Calculated properties

Calculations on monoclinic HoTaO₄ (P2/c, no. 13) with r²SCAN yield a frequency of the strongest IR mode of 659 cm⁻¹, an integrated molar absorption coefficient of the strongest IR band of 1080 km/mol, a total infrared absorption intensity of 5770 km/mol and a maximum polar-mode LO frequency ω_LO of 833 cm⁻¹.
Calculations on trigonal Mg₂Al₂S₅ (P3̄m1, no. 164) (T/K = 300) with r2SCAN+rVV10 yield a phonon thermal conductivity of 11 W/(m K), an isotope-pure lattice thermal conductivity (LTC) of 11 W/(m K), a phonon thermal conductivity κ_ph in grains of size 100 nm of 7.1 W/(m K), a lattice thermal diffusivity α_L of 6.0 mm²/s, an isochoric volumetric heat capacity of 1.80 MJ/(m³ K) and an anharmonic linewidth/frequency (heat-capacity-weighted, %) of 1.3.
Calculations on rhombohedral Sr₄PtO₆ (R3̄c, no. 167) with r²SCAN yield a specific heat capacity at room temperature of 0.367 J/(g K).
Calculations on tetragonal ZnMnAl₄Se₈ (P4̄, no. 81) with r2SCAN+rVV10 yield a u_rms of Zn along c at 298 K of 0.120 angstrom, an rms displacement of Zn perpendicular to c at 298 K of 0.111 angstrom, a u_rms of Mn along c at 298 K of 0.124 angstrom, an rms displacement of Mn perpendicular to c at 298 K of 0.112 angstrom, a u_rms of Al along c at 298 K of 0.100 angstrom and an rms displacement of Al perpendicular to c at 298 K of 0.102 angstrom.
Calculations on Sr2CoTeO6 (P21/c) with r2SCAN+U and HSE06 yield a frequency of the strongest IR mode of 636 cm⁻¹, an integrated molar absorption coefficient of the strongest IR band of 873 km/mol, a total infrared absorption intensity of 6572 km/mol and a maximum polar-mode LO frequency ω_LO of 740 cm⁻¹.
With r²SCAN, we obtain for Y2PS (R-3m) an energy of the highest-frequency phonon mode of 41 meV.
With r2SCAN with spin–orbit coupling, we obtain for chalcostibite CuSbS₂ (Pnma, no. 62) (remark: The undoped crystal's own electrons and holes change the coefficient by 10 μV/K or more up to 10¹⁹ per cm³ at 900 K, and the second set's often at heavier doping and lower temperature too. Those values, of which some even have their sign reversed, hang on the gap, and on giving electrons and holes the same relaxation time. r2SCAN usually makes a gap too narrow. HSE06 gives these bands a gap of 1.60 eV) an intrinsic Seebeck coefficient at 600 K with DOS scattering of -590 μV/K and an intrinsic Seebeck coefficient at 900 K with DOS scattering of -417 μV/K.
Calculations on SrCu(SeO3)2 (C2/c) (at 600 K) with r²SCAN yield a κ_L along a in a single 100 nm grain of 0.96 W/(m K), a grain-interior phonon thermal conductivity parallel to b at 100 nm grain size of 1.9 W/(m K) and an intragranular κ_lat along the c axis (grain size 100 nm) of 1.4 W/(m K).
Experimentally, Tb2O3 (Ia-3) has a highest zone-centre phonon of 576 cm⁻¹ (at room temperature, by Raman scattering, on fragments of single crystals). With r²SCAN, we obtain for B-type Tb₂O₃ (remark: without LO-TO splitting) a highest phonon wavenumber at q = 0 (without LO–TO splitting) of 614 cm⁻¹.
Calculations on monoclinic Tb₃ONSe₂ (C2/m, no. 12) (T/K = 600) with r²SCAN yield a frequency ω at which the normalized cumulative κ_L of 100 nm grains reaches 50% of 64 cm⁻¹ and a frequency ω at which the normalized cumulative κ_L of 100 nm grains reaches 90% of 175 cm⁻¹.
Calculations on hole transport in orthorhombic MgB₄ (Pnma, no. 62) with HSE06 with spin–orbit coupling yield a Seebeck coefficient at room temperature and a carrier concentration of 1e+18 cm⁻³ of 359 μV/K, a Seebeck coefficient at room temperature and a carrier concentration of 1e+19 cm⁻³ of 172 μV/K and a Seebeck coefficient at room temperature and a carrier concentration of 1e+20 cm⁻³ of 48 μV/K.
Calculations on hole transport in cubic MgTiIrGa (F4̄3m, no. 216) with HSE06 with spin–orbit coupling yield a Seebeck coefficient at 900 K and a carrier concentration of 1e+18 cm⁻³ of 783 μV/K, a Seebeck coefficient at 900 K and a carrier concentration of 1e+19 cm⁻³ of 590 μV/K, a Seebeck coefficient at 900 K and a carrier concentration of 1e+20 cm⁻³ of 394 μV/K and a Seebeck coefficient at 900 K and a carrier concentration of 1e+21 cm⁻³ of 217 μV/K.
With r2SCAN with spin–orbit coupling, we obtain for n-type conduction in orthorhombic Na₂ZnS₂ (Ibam, no. 72) a Seebeck coefficient at 600 K and a carrier concentration of 1e+18 cm⁻³ of -418 μV/K, a Seebeck coefficient at 600 K and a carrier concentration of 1e+19 cm⁻³ of -227 μV/K and a Seebeck coefficient at 600 K and a carrier concentration of 1e+20 cm⁻³ of -78 μV/K.
With r²SCAN, we obtain for orthorhombic Zn₂InTaN₄ (Pmn2₁, no. 31) an average LO phonon energy of 70 meV.
Calculations on monoclinic Sr₂HfIrO₆ (C2/m, no. 12) with r²SCAN yield a net magnetic moment μ of 0.10 Bohr magnetons per atom.
With r2SCAN and r2SCAN+rVV10, we obtain for orthorhombic MgHg₂Te₃ (Cmc2₁, no. 36) (remark: signs depend on the cell's orientation) an electronic contribution to the Pockels coefficient r33 of -8.21 pm/V, an electronic contribution to the Pockels coefficient r23 of 3.70 pm/V, an electronic contribution to the Pockels coefficient r51 of 3.40 pm/V, an electronic contribution to the Pockels coefficient r42 of 3.65 pm/V and an electronic contribution to the Pockels coefficient r13 of 3.50 pm/V.